crystal, symmetry, case, method, volume [Å³ per atom], lab value
C10H8Cl2F2N2Pt, P-1, at 0.5 GPa, r2SCAN+D3(BJ)-ATM+SOC, 11, "C10H8Cl2F2N2Pt (P-1) at ambient pressure: volume 11.95 Å³/atom (150 K, diffraction)"
CdSe₂, #225, -, OFR2, 24, -
CoFe₂Mn₃, #10, P = 4 GPa, PET-OMat-S (machine-learned potential), 10, -
C₁₀H₁₀F₆BrN₂P, #12, -, r2SCAN+rVV10+SOC, 11, -
AsCLu₃, #63, -, r2SCAN, 20, -
O₈SSeTe₂, #8, -, r2SCAN, 15, -
CuZnInSe3, Cm, -, PBEsol, 24, -
AsInNi₅, #123, -, LDA, 12, -
CoSe₂Zn, #115, -, r2SCAN+rVV10, 22, -
Ca3ZrTi2O9, P-3m1, -, PBEsol, 12, -
Cd4S2SeTe, P3m1, -1% uniaxial strain along [0001], PBEsol, 28, -
Cs₄CuKO₂Se, #123, -, SevenNet-l3i5 (machine-learned potential), 36, -